Computed values

Crystal; Symmetry; System; Method; Remark; V/N [Å3/atom]; lab value
A15 Nb3Pt; -; -; r2SCAN meta-GGA; -; 17.3; volume = 16.96 Å³/atom (diffraction)
AuCl6InZr; P3m1, trigonal; -; DFT (PBEsol); -; 33.0; -
ordered Mg0.5Cd0.25Zn0.25Te0.5Se0.5; Pmm2, orthorhombic; -; r2SCAN+SOC; -; 29.2; -
CGa2Ti6; P-62m, hexagonal; -; DFT-LDA; -; 14.0; -
NbTa4W; C2/m, monoclinic; (010) plane strained biaxially by +0.8%; r2SCAN+D3(BJ); -; 17.5; -
Al5P3BiSb; R3m; -; HSE06 hybrid DFT; -; 24.2; -
Ag2F6KRh; R-3, rhombohedral; -; r2SCAN meta-GGA; -; 15.5; -
Ti2NbMo3N6; R3; -; DFT (PBEsol); -; 9.8; -
Ga2AlNP2; Imm2; -3% biaxial strain in the (001) plane; PET-OMAD-S+D3(BJ) (machine-learned potential); -; 15.8; -
RhTiZn; C2/c, monoclinic; -; PET-OMat-S (machine-learned potential); -; 14.8; -
CN2Si; Pmn21, orthorhombic; -; DFT (PBEsol); -; 8.9; -
HfNbO6Pb2; R3m, rhombohedral; -; HSE06 hybrid DFT; -; 13.8; -
In4NP3; P-43m, cubic; -; DFT (PBEsol); -; 22.6; -
MgCeSn; I4/mmm; -; HSE06 hybrid DFT; doubtful; 28.1; -
MoSiW2; Ama2, orthorhombic; -; HSEsol; -; 14.4; -
GaV; Cmcm, orthorhombic; (001) plane strained biaxially by -0.75%; CHGNet 0.3.0 (machine-learned potential); -; 14.2; -
AlBiO3; R-3, rhombohedral; -; DFT (PBEsol); -; 14.1; -
Rh5Zn; P4/mmm, tetragonal; -; HSE06 hybrid DFT; -; 13.5; -
A15 AuV3; -; (110) plane strained biaxially by +1.6%; r2SCAN+SOC; -; 14.4; unstrained AuV3 (Pm-3m): volume = 15.57 Å³/atom (diffraction)
Nb3VCN2; Immm; -; MACE-MPA-0 (machine-learned potential); -; 11.7; -
SrZnO2; R-3m; -; PBEsol+D3(BJ); -; 18.1; SrZnO2 (Pnma): volume = 13.90 Å³/atom (diffraction)
InMo3; P4/mmm, tetragonal; -; DFT-LDA; -; 16.5; -
CaGeTe2; R-3m; at 1 GPa; r2SCAN meta-GGA; -; 29.3; -
AlV2; Cmcm, orthorhombic; (010) plane strained biaxially by +2%; r2SCAN+D3(BJ)-ATM; -; 13.9; -